First-principles data

We ran HSE on YAuNiGe2 [I-4m2, tetragonal] (on the lattice of YCuNiGe2) and found that its electronic DOS in a window of about ±0.2 eV centered on the Fermi energy is 0.279 states/eV per atom.
When Ca2PdNiZn [Imm2] is calculated with PET-MAD-S 1.6 (machine-learned potential), the V/N is 20.0 A^3/atom.
We ran rVV10 on MoSTe [Cm, monoclinic] (+1.5% uniaxial strain along [010]) and found that its elastic strain energy is 2.066 meV/atom and its uniaxial stress (tension positive) is 1.902 GPa.
When Tl2H2I3Br [Fmm2, orthorhombic] is calculated with r²SCAN, the V/N is 32.8 A^3/atom.
When Cd3HgBe2Te6 [P3m1] is calculated with SevenNet-0+D3(BJ) (machine-learned potential), the bulk modulus K is 47 GPa.
When BaMgAg2 [R-3m, rhombohedral] is calculated with GGA-PBEsol, the formation energy is -0.24 eV atom⁻¹.
When Ti2SiPTe2 [P-4m2, tetragonal] is calculated with rVV10, the bulk modulus K is 52 GPa.
We ran HSE on SnMoS4 [Cm, monoclinic] (+3% biaxial strain in the (100) plane) and found that its computed E_gap is 0.00 eV.
We ran AM05 on cinnabar-type mercury telluride (-1% biaxial strain in the (11-20) plane) and found that its V/N is 28.0 A^3/atom. In experiments on unstrained HgTe (F-43m), the volume is 33.85 Å³/atom (diffraction).
We ran GGA-PBEsol on CaInGaTe2S2 [P1, triclinic] and found that its Voigt–Reuss–Hill shear modulus is 12.84 GPa, its modulus of elasticity (Hill average) is 32.24 GPa, its Hill-averaged Poisson ratio is 0.256, its polycrystalline longitudinal sound velocity is 2.943 km s⁻¹ and its transverse elastic wave velocity in the polycrystal is 1.685 km s⁻¹.
When Mg3Zn2S4Te [P1, triclinic] is calculated with r²SCAN, the crystallographic density Dx is 3.298 g/cm3, the avg. NN distance rNN is 2.411 Å, the a is 5.704 Å, the unit cell dimension b is 6.930 Å, the c lattice constant is 6.999 Å and the average distance from Zn to its 4 nearest neighbors is 2.396 Å.
When La2ZnHg5Si2 [Amm2, orthorhombic] is calculated with r2SCAN+SOC, the computed E_gap is 0.00 eV.
We ran r2SCAN+D3(BJ)-ATM on CaO2 [Pna21] (-1% biaxial strain in the (001) plane) and found that its elastic strain energy is 1.273 meV/atom and its average in-plane stress (tensile positive) is -1.667 GPa.
When Pb3Mg2S5 [R-3m, rhombohedral] is calculated with rev-vdW-DF2, the reciprocal of the direction-averaged inverse hole effective mass is 0.278 m0.
When Au2Ag2Al [I4/mmm] (on the lattice of Pd2Ag2Al) is calculated with GGA-PBEsol, the ρλ figure of merit for c-axis transport is 11.23 10⁻¹⁶ Ω m².
We ran MACE-MPA-0 (machine-learned potential) on fluorite-type LuH2 [Fm-3m] and found that its V/N is 10.5 A^3/atom. As measured, it has a volume of 10.62 Å³/atom (diffraction).